(11-20)-oriented In2NSb surface [#160], d_slab = 7.8 Å
functional: DFT (PBEsol)
surface energy: 0.2 J/m2

zinc-blende InP [F-43m], Ge substituting for In, 1 in 27
functional: SevenNet-l3i5 (machine-learned potential)
substitution energy: 0.5 eV

Al6AsP2Sb3 [#25]
functional: DFT (PBEsol)
volume: 25 Å³/atom

MoWS2Se2 [#8]
functional: PBE+D3(BJ)
calculated smallest direct gap: 1.416 eV
measured: MoWS2Se2 (alloy, P63/mmc): optical gap 1.74 eV (nanostructure, UV-Vis absorbance)

ordered InAs0.8Sb0.2 [#119]
functional: DFT (PBEsol)
elastic constant C44: 31.94 GPa
Poisson's ratio (Hill average): 0.298
Vickers hardness (empirical estimate): 3.695 GPa
longitudinal speed of sound in a polycrystal: 3.896 km/s
transverse speed of sound in a polycrystal: 2.089 km/s
elastic Debye temperature: 224.8 K

PdHf2, slab model of the (100) surface, approx. thickness 8 Å, Au instead of the outermost Pd
functional: DFT (PBEsol)
work function: 3.6 eV

(001)-oriented rutile-type RhO2 surface, d_slab = 6.2 Å
functional: DFT (PBE)
surface energy: 1.8 J/m2

rocksalt LiCl [#225]
functional: PET-MAD-S 1.6 (machine-learned potential)
bulk modulus: 35 GPa
measured: bulk modulus 29.8 GPa

h-ScN
functional: DFT (PBEsol)
volume: 13 Å³/atom
measured: ScN (Fm-3m): volume 11.39 Å³/atom (diffraction)

Co3La2 [#64]
functional: DFT (PBEsol)
formation energy: -0.1 eV/atom

CaH4CdO4 [P2/m], sheet, 3 layers
functional: PBE+D3(BJ)
electron affinity: 1.8 eV

HfO2, slab model of the (001) surface, approx. thickness 8 Å, V instead of the outermost Hf
functional: DFT (PBE)
largest spin moment on one atom: 0.920 μB